Calculations on K2NaIrH6 (Fm-3m, #225) with DFT (r2SCAN) yield a volume of 13 Å³ per atom.

Calculations on MoSi2-type Ti2Pd (I4/mmm) (-0.75% uniaxial strain along [100]) with r²SCAN+SOC yield a volume of 16 Å³ per atom. In experiments on unstrained Ti2Pd (I4/mmm), the volume is 16.00 Å³/atom (diffraction).

With DFT (LDA), we obtain for Sc3As2S (Immm, #71) (pressurized to 5 GPa) a volume of 18 Å³ per atom.

With DFT (PBEsol), we obtain for PNO (Cc, #9) (+2% isotropic strain within the (001) plane) a volume of 13 Å³ per atom.